We ran hybrid DFT (HSE06) on In2Zn5S8 (I-4m2, tetragonal) and found that its calculated bandgap energy is 2.65 eV. Experimentally, In2Zn5S8 (P3m1) has a band gap of 2.88 eV (powder, diffuse reflectance).